compound  symmetry  system  functional  remark  calculated minimum direct energy gap [eV]  experiment
BiIn₃Se₂Te₄  -  sheet  GGA-PBE  -  0.711  -
ordered Ba₀.₅Sr₀.₅TiO₃  Fm3̄m  ε = +1% along [110], all other strain components zero  GLLB-SC  -  3.745  Ba0.5Sr0.5TiO3 (alloy, Pm-3m): smallest direct gap = 3.96 eV (film, optical transmittance)
W₃S₄Se₂  -  sheet  GGA-PBEsol  -  1.727  -
ordered Sn₀.₅Ge₀.₅O  Cmc2₁  -  HSE06@PBE  -  2.938  -
In₂BSbAs₂  Imm2  -0.75% biaxial strain parallel to (001)  GGA-PBEsol  doubtful: the gap is so narrow that the bands may be crossed or inverted  0.052  -
wurtzite aluminum nitride  P6₃mc  -0.75% biaxial strain parallel to (0001)  HSE06@PBE  -  5.768  unstrained AlN (P63mc): band gap = 6.1 eV (direct)
Ga3AsSb2  Imm2  +1.8% shear strain between [010] and [001]  LAK  -  0.612  -
tantala (Ta₂O₅)  Cmmm  (010) in-plane biaxial strain of +2.4%, no out-of-plane cell relaxation  GGA-PBEsol  -  2.458  unstrained Ta2O5 (Amm2): band gap = 4.0 eV (powder, diffuse reflectance)